DFT results

PBEsol+D3(BJ) predicts that orthorhombic GeSiCSn (Pmn21) (under uniaxial strain of +1% in the [001] direction) has a V/N of 17.9 Å³ per atom.
MACE-MPA-0 (machine-learned potential) predicts that Ga3PAs2 (Cm) (-1% uniaxial strain along [010]) has a V/N of 22.5 Å³ per atom.
GGA-PBE predicts that trigonal Hf4Mo2BN (P-3m1) has a V/N of 16.1 Å³ per atom.
PET-OMat-S (machine-learned potential) gives orthorhombic Sr2PtO2S2 (Imm2) (pressurized to 6 GPa) a V/N of 18.0 Å³ per atom.
GGA-PBEsol predicts that tetragonal tungsten chromium nitride WCrN (P4/nmm) has a V/N of 10.4 Å³ per atom.
Measurements on MgCu2O3 (Pmmn) find a volume of 9.94 Å³/atom (diffraction). GGA-PBE predicts that orthorhombic magnesium copper oxide MgCu2O3 (Imm2) has a V/N of 11.9 Å³ per atom.
r2SCAN+rVV10 predicts that orthorhombic potassium lanthanum ruthenium oxide KLaRu2O6 (Amm2) (+1.5% biaxial strain parallel to (001)) has a V/N of 12.3 Å³ per atom.
PET-MAD-S 1.6 (machine-learned potential) predicts that monoclinic CuAlAs2P2 (C2) (-1.5% biaxial strain parallel to (001)) has a V/N of 18.8 Å³ per atom.